HSE06 run on V2Zn3O8 (P-1, triclinic) finished: computed E_g^dir = 4.476 eV [experiment: V2Zn3O8 (Cmce): band gap 2.96 eV (powder, UV-vis absorption edge with integrating sphere)]
LMBJ run on ZnSrOTe (P6_3mc, hexagonal), biaxial ε_∥ = -1.5%, (10-10) plane finished: computed E_g^dir = 3.360 eV
PBEsol run on In2Si2O7 (C2/m, monoclinic), uniaxial strain ε = -2% along [001] finished: computed E_g^dir = 2.857 eV
r2SCAN+D3(BJ) run on 27R-SiC, uniaxial strain ε = +2% along [0001] finished: computed E_g^dir = 3.587 eV [experiment: unstrained SiC (3C, F-43m): smallest direct gap 5.8 eV (X5v-X1c critical point transition, assigned with band calculation, reflectivity)]
HSE06 run on TiSi2-type Al2Ru finished: computed E_g^dir = 1.761 eV
B3LYP run on AlGaCaS4 (Cmcm, orthorhombic) finished: computed E_g^dir = 3.212 eV
DD-RSH-CAM run on GaSc6N7 (I4/mmm, tetragonal) finished: computed E_g^dir = 1.232 eV
r2SCAN run on C (Fd-3m, cubic), +2.4% biaxial strain in (110), no Poisson relaxation finished: computed E_g^dir = 5.242 eV [experiment: unstrained C (diamond, Fd-3m): smallest direct gap 7.3 eV (Γ25'v to Γ15c)]
optPBE-vdW run on CuLi4PBrCl (Imm2, orthorhombic) finished: computed E_g^dir = 1.213 eV
MS2 run on B3N2P (I-4m2, tetragonal), uniaxial strain ε = -2.4% along [110] finished: computed E_g^dir = 2.021 eV
PBEsol run on Zn3Mg2Se4Te (Imm2, orthorhombic) finished: computed E_g^dir = 1.242 eV
HSE06 run on BiInRb2I6 (R3, rhombohedral), at 4 GPa finished: computed E_g^dir = 1.645 eV